Computed values

## RbDySe4 in P4/nbm
r2SCAN+rVV10 results
volume: 27.6 Å³ per atom

## chalcopyrite magnesium germanium diarsenide
r2SCAN+rVV10 results
elongation of the equilibrium shape: 1
flatness of the equilibrium shape: 1.03
share of the equilibrium shape on its main form of face: 45 %
mean surface energy of the equilibrium shape: 0.82 J/m²
formation energy of a 5 nm particle: -0.187 eV per atom
sphericity of the equilibrium shape: 0.94

## Y4Sb3Se in Cmmm, (010) surface
DFT (r2SCAN) results
remark: on the Y2SbSe side of (010), N next to Y, H to Sb and Y
barrier to splitting adsorbed NH3 in r2SCAN: 1.56 eV
barrier to splitting gaseous NH3 in r2SCAN: 0.53 eV
transition-state energy for splitting NH3 in r2SCAN: 0.534 eV

## Ca4Al6O12Te in I-43m
DFT (r2SCAN) results
density: 2.78 g/cm³
energy above competing phases: -5 meV/atom
cohesive energy: 6.09 eV/atom

## Bi5Ir2O12 in C2/m
DFT (r2SCAN) results
shear modulus: 48 GPa
Young's modulus: 127 GPa

## monoclinic ZnN2H4Te in P21
hybrid DFT (HSE06) results
calculated band gap: 3.34 eV

## zinc-blende cadmium(II) sulfide
the RPA on formation and cohesion (on r2SCAN's orbitals) results
formation energy by the RPA: -0.78 eV per atom
cohesive energy by the RPA: 2.65 eV per atom
experimental value: formation enthalpy -0.765 eV per atom (give or take 0.022, at 298 K, by oxide melt solution calorimetry); CdS (P63mc): cohesive energy 2.85 eV per atom (Born-Haber cycle)

## cubic NiMn2S4 in Fd-3m
DFT (r2SCAN) results
bulk modulus: 77 GPa

## monoclinic Pd7Se2(113) in P21/c
r2SCAN+rVV10 results
surface energy: 1.30 J/m²

## Hg5Ga2Se8 in I-4m2
r2SCAN+rVV10 results
volume: 27.0 Å³ per atom

## TlAuO2 in R-3m
DFT (r2SCAN) results
density: 11.01 g/cm³
energy above competing phases: 43 meV/atom
cohesive energy: 3.29 eV/atom
states at Fermi level: 0.31 per eV per atom

## orthorhombic Ti3GeO8 in Cmmm
hybrid DFT (HSE06) results
net magnetic moment: 0.00 μB per atom

## tetragonal Sr2CeNb2N6 in I4/mmm
a learned potential, on slabs that it relaxed and DFT didn't results
mean surface energy of the equilibrium shape, from slabs that a learned potential relaxed and DFT didn't: 1.23 J/m²
share of the equilibrium shape on its main form of face, from slabs that a learned potential relaxed and DFT didn't: 40 %
flatness of the equilibrium shape, from slabs that a learned potential relaxed and DFT didn't: 1.609
elongation of the equilibrium shape, from slabs that a learned potential relaxed and DFT didn't: 1
sphericity of the equilibrium shape, from slabs that a learned potential relaxed and DFT didn't: 0.88

## Ti5VC3 in C2/m
DFT (r2SCAN) results
density: 4.71 g/cm³
energy above competing phases: 69 meV/atom
cohesive energy: 6.34 eV/atom
states at Fermi level: 0.51 per eV per atom

## orthorhombic YFe2Al in Pmma
DFT (r2SCAN) results
remark: the magnetic order is undecided
net magnetic moment: 1.05 μB per atom

## rhombohedral Cs4CaCl6 in R-3c
r2SCAN+rVV10 results
volume: 36.0 Å³ per atom